Ca4Te3Se (Pm-3m, No. 221) by HSE06 hybrid DFT -> unit-cell parameter a 6.282 angstrom
Pb2RuBiO6(001) (P21/c, No. 14), thickness t = 12.5 Å by r2SCAN+rVV10 (remark: not the ground state) -> ionization potential (IP) 4.57 eV
Hf5ZrC3N3 (Amm2, No. 38), neutral carbon on the nitrogen site (next to 5 Hf and 1 Zr), 24-atom supercell, elemental reference states by HSE06 hybrid DFT (remark: doubtful: it includes the strain energy of another functional's geometry) -> formation enthalpy 1.33 eV
NdBiSbO4I (I4/mmm) by DFT (PBEsol) -> formation energy from the elements -2.01 eV/atom
Ruddlesden-Popper distrontium titanate (I4/mmm, No. 139), substitutional silver impurity at the titanium site, 1 of 5 replaced by HSE12s (remark: doubtful) -> calculated widest gap in the density of states around EF 1.970 eV [measured: undoped Sr2TiO4 (Ruddlesden-Popper n=1 layered perovskite, tetragonal, I4/mmm): band gap = 3.33 eV (powder, UV-Vis diffuse reflectance)]
In4AlP5 (I-4m2) by PET-OMAD-S (machine-learned potential) -> wavenumber of the lowest-lying optical phonon at the Brillouin zone centre (negative if imaginary) 54.16 cm-1
Zr8C5N (Immm, No. 71) by r2SCAN meta-GGA -> formation energy from the elements -1.10 eV/atom
Hf2ZrS3Se3 (P31m, No. 157), nanosheet, 2-layer by r2SCAN meta-GGA -> average electron effective mass 0.44 m_0